Formula; Space group; Case; Functional; Result; observed
monoclinic Li6Nb4Mn5H30; C2/m; -; DFT (r2SCAN); "density 3.95 g/cm³; energy above competing phases 17 meV/atom; cohesive energy 2.91 eV/atom; states at Fermi level 0.03 per eV per atom"; -
LaNiSi; P-6m2; -; DFT (r2SCAN); "density 6.07 g/cm³; energy above competing phases 35 meV/atom; cohesive energy 5.14 eV/atom; states at Fermi level 0.73 per eV per atom"; -
hexagonal BaVO3; P63/mmc; -; DFT (r2SCAN); bulk modulus 137 GPa; -
monoclinic Y6FeNi(010) surface; P21/m; -; DFT (r2SCAN); surface energy 1.06 J/m2; -
tetragonal MnFeAl4; P4/mmm; -; DFT (r2SCAN); formation energy -0.23 eV/atom; -
tetragonal KScO2; I-42d; -; DFT (r2SCAN); volume 17.7 Å³/atom; -
orthorhombic Ba2HfOS3; Cmcm; -; DFT (r2SCAN); formation energy -2.61 eV/atom; -
Cu5FeSc6O13; P-6m2; -; r²SCAN+U; formation energy -2.70 eV/atom; -
trigonal MnScTi4Se12; P-31m; element: Mg; r²SCAN+rVV10; "mean binding energy of Mg in the voids 2.73 eV; mean voltage on filling with Mg 1.36 V; swelling on filling with Mg 7.1 %; Mg atoms taken up per formula unit 1; energy above rivals once filled with Mg 42 meV per atom"; -
GeTcO4; P21/c; -; hybrid DFT (HSE06); "largest atomic moment 1.70 μB; magnetisation 0.00 T; lead of parallel spins over the best other order -100 meV per magnetic atom"; -
hexagonal Y3CuAs2O2; P-6m2; -; r²SCAN+rVV10; magnetic moment 0.00 μB/atom; -
hexagonal Mg3O2(TeO3); P63mc; -; r²SCAN+rVV10; volume 15.0 Å³/atom; -
rhombohedral Ni4AlGeO8; R3m; -; r²SCAN+U; "largest atomic moment 1.87 μB; magnetisation 0.26 T; lead of parallel spins over the best other order -98 meV per magnetic atom"; -
IrGe; Pnma; -; DFT (r2SCAN); volume 15.6 Å³/atom; volume = 15.37 Å³/atom (diffraction)
monoclinic Mg9Sb4As2; C2/m; -; HSE06+D3; computed band gap 1.11 eV; -
rhombohedral Mn3WO6; R-3; -; r²SCAN+U; "gain of a spin spiral over the lowest collinear order 0.8 meV per magnetic atom; twist of the spin spiral 163 ° per nm; period of the spin spiral 22 Å; angle from collinear of the spiral's nearest spins that turn 80 °"; -
rhombohedral LiSr3OsO6; R-3c; -; r²SCANh; formation energy -2.48 eV/atom; -
orthorhombic CsFeSiO4; Pmc21; -; hybrid DFT (HSE06); magnetic moment 0.00 μB/atom; -
TiMoC2; P63/mmc; -; DFT (r2SCAN); magnetic moment 0.00 μB/atom; -
triclinic FeIn2SiSe6; P-1; -; r²SCAN+rVV10; computed least direct gap 0.10 eV; -
orthorhombic Pb2TiO5; Pnma; -; r²SCAN+rVV10; volume 14.3 Å³/atom; -
WAs2; Cmc21; no spin; r²SCAN+rVV10; computed band gap 0.00 eV; -
orthorhombic barium monoferrite; Cmc21; -; hybrid DFT (HSE06); formation energy -2.17 eV/atom; -
cubic Cs3Ag3Bi2; I-43m; -; DFT (r2SCAN); formation energy -0.20 eV/atom; -
monoclinic (H3O)Fe2O(AsF5)(AsF6)3F2; C2/m; -; HSE06+D3; volume 14.3 Å³/atom; -
SrScAlTiO6; R3; -; hybrid DFT (HSE06); computed band gap 5.09 eV; -
Na2ZnSn; P63/mmc; -; r²SCAN+rVV10; formation energy -0.23 eV/atom; -
cubic VRe2Mn; Fm-3m; double counting: fixed, bands: r2scan, kelvin: 600; r²SCAN+DMFT at 600 K with a fixed double counting, paramagnetic; "paramagnet's gap by DMFT 0.0 eV; lasting local moment by DMFT 1.43 μB; instantaneous local moment by DMFT 2.33 μB"; -
monoclinic CaYNiFeO6; Pc; -; r²SCAN+U; volume 10.7 Å³/atom; -
monoclinic KSr2Ni2O6; C2; -; r²SCAN+U; bulk modulus 113 GPa; -
tetragonal Lu2CuO4; I4/mmm; -; hybrid DFT (HSE06); volume 11.8 Å³/atom; -
FeTi(BO3)2; R-3; -; r²SCAN+U; computed band gap 1.74 eV; -